{"formula": "MgPtAu6", "sg": "C2/m", "xc": "GAM", "density of states within about 0.4 eV of the Fermi level [states/eV per atom]": 0.341}
{"formula": "PbHg3Se4", "sg": "I-42m", "xc": "PBEsol", "remark": "doubtful", "lattice constant c [Å]": 12.55}
{"formula": "WMo", "sg": "Fd-3m", "case": "(111) slab, thickness t = 10.9 Å", "xc": "PBEsol", "work function [eV]": 4.2}
{"formula": "Hf3Ga3Al4Tl2", "sg": "F222", "xc": "PBEsol", "volume [Å³/atom]": 18}
{"formula": "GaNbO4", "sg": "Pnc2", "xc": "WC", "hole mass (harmonic mean over directions) [m_e]": 2.286}
{"formula": "Pd13Ag3", "sg": "Amm2", "xc": "SOGGA11", "density of states within about 0.4 eV of the Fermi level [states/eV per atom]": 1.425}
{"formula": "InGa3AlSb5", "sg": "Cm", "case": "(010) surface, 4.4 Å film", "xc": "GAM", "electron affinity [eV]": 3.7}
{"formula": "BaMg3La2", "sg": "P4/mmm", "case": "neutral La monovacancy (V_La), supercell size: 24 atoms", "xc": "r2SCAN", "mean outward shift of the defect site's first shell of neighbours [Å]": -0.114, "largest shift of a host atom [Å]": 0.647}
{"formula": "Ba2Pt3ZnSi4", "sg": "P-4m2", "case": "neutral antisite Zn on the Pt sublattice (Zn_Pt) (5-fold site), supercell size: 30 atoms", "xc": "r2SCAN+D3(BJ)-ATM", "density of states within about 0.4 eV of the Fermi level [states/eV per atom]": 0.416}
{"formula": "Mn2FeB2", "sg": "P4/mbm", "case": "(101) slab, thickness t = 6.4 Å", "xc": "BEEF-vdW", "work function [eV]": 4.5}
{"formula": "BaCaAs2", "sg": "P-6m2", "case": "(11-20) slab, thickness t = 11.8 Å", "xc": "r2SCAN", "remark": "doubtful: the k-mesh, or the interpolation on it, may be too coarse", "shortest distance between two atoms [Å]": 2.532}
{"formula": "In5GaAl2N4P4", "sg": "Pm", "xc": "r2SCAN", "computed band gap [eV]": 0.0}
{"formula": "Ta5Nb3C2N2", "sg": "P3m1", "case": "neutral N monovacancy (V_N) (next to 6 Ta), supercell size: 48 atoms", "xc": "PBEsol", "density of states within about 0.4 eV of the Fermi level [states/eV per atom]": 0.462}
{"formula": "CdAlAsS", "sg": "R3m", "xc": "B1WC", "computed band gap [eV]": 2.1}
{"formula": "MnC4N6", "sg": "P42/mnm", "xc": "HSEsol", "remark": "not the ground state", "elastic constant C13 [GPa]": 40.04, "elastic constant C33 [GPa]": 152.8, "elastic constant C44 [GPa]": 8.20, "largest spin moment on one atom [μB]": 4.396, "Poisson's ratio (Hill average)": 0.378, "observed": "MnC4N6 (Pnnm): ordered moment 4.61 μB (for Mn, neutron powder diffraction)"}
{"formula": "Ti8Sn", "sg": "I4/mmm", "case": "neutral Ti monovacancy (V_Ti) (next to 2 Sn and 10 Ti), supercell size: 27 atoms", "xc": "r2SCAN", "density of states within about 0.4 eV of the Fermi level [states/eV per atom]": 1.170}